Calculated properties

SrCa4Au2, thin (001)-oriented layer, ≈8-Å-thick layer with the outermost Ca substituted by Ba, indices in the ordered crystal's lattice basis by DFT-PBEsol => average nearest-neighbour interatomic distance 3.041 Å, separation of the outermost nuclei along the surface normal 8.073 Å, shortest interatomic distance between a substituted site and the remainder of the film 3.188 Å
TiTa (space group P4/nmm), (100) surface, 8.2 Å film by DFT (LDA) (remark: doubtful: it includes the strain energy of another functional's geometry) => surface energy γ 2.25 J/m^2
AlB2 (space group P6/mmm) by DFT-r2SCAN => lattice parameter along the a axis 2.994 Å, c lattice constant 3.268 Å [measured: a = 3.006 Å (hexagonal)]
Pd3PtO2Cl4 (space group C2/m, #12) by BLYP (remark: doubtful: it includes the strain energy of another functional's geometry) => Pd2OCl2–Pt2OCl2 mixing energy (I41/amd endmembers as reference) -4.874 meV per atom
La4GeSb, (001) film, about 9 Å thick (on the ordered crystal's own axes), with P for the outermost Sb by DFT-HSE06 => calculated E_gap 0.00 eV
stannite Cu2HgSiTe4 (space group I-42m, #121), substitutional Sb on the Cu site (Sb(Cu)), sublattice concentration 1/8 by DFT-r2SCAN => lattice parameter along the a axis 6.365 Å, c lattice constant 11.59 Å, average bond length at the dopant site (4 nearest neighbors) 3.004 Å, change in cell volume per atom 4.736 %
Ca2MgCu3Sn4 (space group C222, #21), substitutional Li on the Ca site (Li(Ca)), sublattice concentration 1/6 by r²SCAN+SOC => density of electronic states g(E) within roughly 0.4 eV on either side of the Fermi level 0.363 states/eV per atom
Pt2GeSi2 (space group P21/m) by DFT-PBEsol => V/N 16.9 Å³/atom
MgLaZn (space group P-62m, #189), (10-10) surface plane, 6.4-Å-thick slab by r²SCAN+SOC => work function Φ 2.71 eV
HfTi11N16 (space group Pm) by DFT-HSE06 => V/N 10.0 Å³/atom
B8 aluminum arsenide, substitutional Re on the Al site (Re(Al)), sublattice concentration 1/36 by DFT-PBEsol (remark: doubtful) => substitutional energy 1.72 eV
Ruddlesden-Popper Sr2TiO4 (space group I4/mmm), Gd substituting for Ti, 1 in 5 by DFT-r2SCAN => calculated largest Eg near the Fermi energy 2.430 eV, calculated ε(lowest unoccupied) − ε(highest occupied) 0.347 eV [measured: Sr2TiO4 (I4/mmm): optical gap = 3.46 eV (from a Tauc plot for an indirect gap, at an unstated temperature, by diffuse reflectance, on a powder)]
KCuSiC (space group P4mm, #99) by DFT-PBEsol => KCuC2–KCuSi2 mixing energy (P4/mmm endmembers as reference) 223.8 meV per atom
actinium oxybromide (space group P4/nmm, #129), (100) surface plane, 10.7-Å-thick slab by TASK => valence band maximum below the vacuum level 5.44 eV
MgHg4Se3STe (space group C222_1, #20) by MS1 (remark: doubtful: it includes the strain energy of another functional's geometry) => MgHg4S4Te–MgHg4Se4Te mixing energy (I-4m2 endmembers as reference) -13.14 meV per atom
AuZn4Ga (space group P4/mmm), (110) surface, 7.3 Å film by r²SCAN+SOC (remark: doubtful) => density of electronic states g(E) within roughly 0.2 eV on either side of the Fermi level 0.225 states/eV per atom